Computed values

At the PET-OMAD-S (machine-learned potential) level, monoclinic Co1 Ge4 Ni2 Ti1 (space group Pm) (+3% biaxial strain in the (100) plane) shows a V/N of 14.2 Å^3/atom.

According to PBE+D3(BJ), trigonal Mo2 Re1 S6 (space group P3m1) (-3% biaxial strain in the (0001) plane) has a V/N of 16.6 Å^3/atom.

At the r²SCAN+D4 level, sphalerite-type CdSe shows a V/N of 28.5 Å^3/atom. When CdSe (P63mc) is measured, the volume is 28.05 Å³/atom (diffraction).

According to RPBE, orthorhombic Ta1 Zr1 (space group Cmmm) has a V/N of 20.6 Å^3/atom.

According to MACE-MPA-0+D3(BJ) (machine-learned potential), trigonal Al1 In1 N2 (space group P3m1) has a V/N of 12.9 Å^3/atom.

According to PET-MAD-S 1.6 (machine-learned potential), cubic F3 Hg3 N1 (space group Pm-3m) has a V/N of 16.0 Å^3/atom.

At the PBEsol level, hexagonal Mn1 P2 Ru1 (space group P-6m2) (at 3 GPa) shows a V/N of 12.7 Å^3/atom.

At the LDA level, tetragonal Co1 Fe2 Pd1 (space group P4/mmm) shows a V/N of 11.6 Å^3/atom.

At the vdW-DF-C09 level, SbInSe2Te (space group R3m) shows a V/N of 28.1 Å^3/atom.

According to PBE+D3(BJ), rhombohedral Al1 Bi1 O3 (space group R3m) has a V/N of 11.2 Å^3/atom.

According to SCAN, cubic Al1 La1 O6 Sn1 Ti1 (space group F-43m) (+1% uniaxial strain along [111]) (remark: doubtful: the cell isn't fully relaxed) has a V/N of 11.4 Å^3/atom.

At the r2SCAN level, RbAgO (space group I4/mmm) (-1% biaxial strain in the (001) plane) shows a V/N of 24.0 Å^3/atom. In the lab, unstrained RbAgO (I4/mmm) shows a volume of 23.74 Å³/atom (diffraction).

According to PBE, orthorhombic perovskite BaPbO3 (-1.5% uniaxial strain along [100]) has a V/N of 16.3 Å^3/atom. Experimentally, unstrained BaPbO3 (Imma) has a volume of 15.44 Å³/atom (diffraction).

At the MACE-MPA-0 (machine-learned potential) level, trigonal N3 Sc2 Y1 (space group P-3m1) shows a V/N of 12.6 Å^3/atom.

At the PET-OMat-S (machine-learned potential) level, tetragonal Ni1 Zn4 (space group I4/mmm) shows a V/N of 16.9 Å^3/atom.

According to PBE, orthorhombic Ag1 Au1 Cl3 Cs2 I3 (space group Amm2) (Amm2 order with 67% unlike pairs) has a V/N of 39.1 Å^3/atom.

At the PBE level, LT-TiPtGe (+1.6% biaxial strain in the (001) plane) shows a V/N of 18.2 Å^3/atom.

At the PBE level, PbAl2CGe (space group P3m1) shows a V/N of 19.3 Å^3/atom.

According to MACE-MPA-0 (machine-learned potential), rhombohedral Hf1 O8 Sn3 (space group R-3m) has a V/N of 15.6 Å^3/atom.

According to PBEsol, Mg3Zn5O8 (space group P3m1) (+1% uniaxial strain along [1-100]) has a V/N of 11.9 Å^3/atom.

According to PET-OMAD-S (machine-learned potential), selenospinel CuRh2Se4 (at 15 GPa) has a V/N of 17.0 Å^3/atom.

At the PET-OMAD-S+D3(BJ) (machine-learned potential) level, trigonal Ag1 Ga2 Li1 O4 (space group P3m1) (+1.2% uniaxial strain along [0001]) shows a V/N of 11.7 Å^3/atom.

At the PET-OMat-S (machine-learned potential) level, orthorhombic Al4 P1 Sb3 (space group Pmm2) (+2% biaxial strain in the (001) plane) shows a V/N of 28.1 Å^3/atom.

According to SevenNet-0+D3(BJ) (machine-learned potential), orthorhombic La2 O7 Sc1 Ta1 (space group Cmmm) has a V/N of 14.2 Å^3/atom.